[MACE-MPA-0 (machine-learned potential)] B5PAs3Sb (R3m), -1% biaxial strain in the (0001) plane: volume = 14 Å³/atom
[PBEsol] MgRhCo2C (P4/mmm), +1.5% biaxial strain in the (001) plane: volume = 12 Å³/atom
[PBEsol] Al5Ni2Ru3 (P2/m), +1.5% (001) biaxial strain: volume = 13 Å³/atom
[rVV10] C10H4N2S2 (P-1): volume = 12 Å³/atom; vs lab value: volume = 12.78 Å³/atom (173 K, diffraction)